[r2SCAN] RbICl2 (P63/mmc): enthalpy of formation = -1.30 eV/atom [experimental value: RbICl2 (Pnma): formation enthalpy -491.3 kJ/mol (powder, reaction calorimetry with aqueous silver nitrate)]
[MACE-MPA-0 (machine-learned potential)] HfScAg8 (P4/m): enthalpy of formation = -0.09 eV/atom
[r2SCAN] Ca2Pd (I4/mcm): enthalpy of formation = -0.51 eV/atom
[r2SCAN] CsRbPbZn2S4 (Cm): enthalpy of formation = -1.07 eV/atom
[optB88-vdW] Ir3AlTa (Cmcm) (remark: doubtful: it includes the strain energy of another functional's geometry): enthalpy of formation = -0.58 eV/atom
[PBEsol] ordered Cd0.75Mg0.25S0.5Te0.5 (R3m): enthalpy of formation = -0.60 eV/atom
[r2SCAN] In5PdCa (P4/mmm): enthalpy of formation = -0.46 eV/atom
[rVV10] ordered In0.5Ga0.5Te (P3m1): enthalpy of formation = -0.29 eV/atom
[PBEsol] BaMgS2 (Pmmn): enthalpy of formation = -1.81 eV/atom
[MS-B86bl] K6Ag2IBr3 (C2) (remark: doubtful: it includes the strain energy of another functional's geometry): enthalpy of formation = -1.07 eV/atom
[PBEsol] AuCa2P (R3m): enthalpy of formation = -0.84 eV/atom
[PET-OMat-S (machine-learned potential)] InSc2Ag3Se6 (C2/m): enthalpy of formation = -0.80 eV/atom
[AM05] Cu6ZnSi (P-6m2): enthalpy of formation = -0.11 eV/atom
[optPBE-vdW] ordered Ba0.5Sr0.5S0.5Te0.5 (R3m): enthalpy of formation = -2.07 eV/atom
[AM05] In2ZnGeN4 (I-42m): enthalpy of formation = -0.15 eV/atom
[HSE06] ordered TiSi0.75Ge0.25 (C2/m) (remark: doubtful: it includes the strain energy of another functional's geometry): enthalpy of formation = -0.55 eV/atom
[HSE06] CrVNb4C2N4 (Cm): enthalpy of formation = -0.68 eV/atom
[BEEF-vdW] Sn3InRh2 (Fmm2): enthalpy of formation = -0.36 eV/atom
[MACE-MPA-0 (machine-learned potential)] Cu2AgSr (R-3m): enthalpy of formation = -0.08 eV/atom
[r2SCAN] CaPdN (P4/mmm): enthalpy of formation = -0.63 eV/atom
[PET-OMAD-S (machine-learned potential)] Zr2AlB6 (R-3m): enthalpy of formation = -0.70 eV/atom
[r2SCAN] Hg2GeO4 (Fddd): enthalpy of formation = -1.01 eV/atom
[MACE-MPA-0 (machine-learned potential)] ZrSrO3 (P21/m): enthalpy of formation = -3.32 eV/atom [experimental value: ZrSrO3 (Pnma): formation enthalpy -1778.2 kJ/mol (298 K)]
[PBEsol] Zn2Ni3Cr (P4/mmm): enthalpy of formation = -0.16 eV/atom
[PET-OMAD-S (machine-learned potential)] Au2Al (P-62m) (remark: doubtful: it relaxed to a cell whose proportions differ from the given one's by over 8%): enthalpy of formation = -0.32 eV/atom [experimental value: Au2Al (γ): formation enthalpy -104.7 kJ/mol]
[PBEsol] CaCO3 (Ama2): enthalpy of formation = -2.32 eV/atom [experimental value: CaCO3 (calcite, R-3c): formation enthalpy -1206.9 kJ/mol (298 K)]
[MACE-MPA-0 (machine-learned potential)] NaScSe2 (R3m): enthalpy of formation = -1.51 eV/atom
[r2SCAN] Sn3Ge2Si (I-4m2): enthalpy of formation = 0.07 eV/atom
[MACE-MPA-0 (machine-learned potential)] MoZrSi4C6 (Pmm2): enthalpy of formation = -0.08 eV/atom
[r2SCAN+SOC] GaYSr (I4/mmm): enthalpy of formation = -0.42 eV/atom
[HSE06] double perovskite CdBa2TeO6: enthalpy of formation = -2.03 eV/atom
[r2SCAN+D3(BJ)] SnLuSbO6 (P312): enthalpy of formation = -2.38 eV/atom